DFT results

crystal & symmetry & system & functional & cell volume per atom [Å3/atom] & observed \\
\hline
monoclinic C$_{8}$H$_{12}$ & C2/c & P = 4 GPa & r2SCAN+D3(BJ) & 6.6 & C8H12 (C2/c) at ambient pressure: volume = 8.51 Å³/atom (103 K, diffraction) \\
monoclinic Fr$_{4}$Mg$_{2}$TeSe$_{3}$ & Cm & - & GGA-PBEsol & 39.5 & - \\
stibivanite (Sb$_{2}$VO$_{5}$) & C2/c & FM state & GGA-PBEsol & 14.5 & Sb2VO5 (C2/c): volume = 14.76 Å³/atom (diffraction) \\
triclinic C$_{14}$H$_{14}$N$_{4}$O$_{4}$ & P-1 & - & r2SCAN+D3(BJ) & 9.1 & volume = 9.93 Å³/atom (298 K, diffraction) \\
Rb2NaP & P63/mmc & - & r²SCAN & 33.9 & - \\
monoclinic ordered Hf$_{0.5}$Ti$_{0.5}$Pt$_{5}$ & C2/m & - & r²SCAN & 15.5 & - \\
Zr2MnRh & Immm & - & GGA-PBEsol & 16.4 & - \\
trigonal InYAl$_{2}$N$_{4}$ & P3m1 & -3% isotropic strain within the (0001) plane & PET-OMat-S (machine-learned potential) & 13.3 & - \\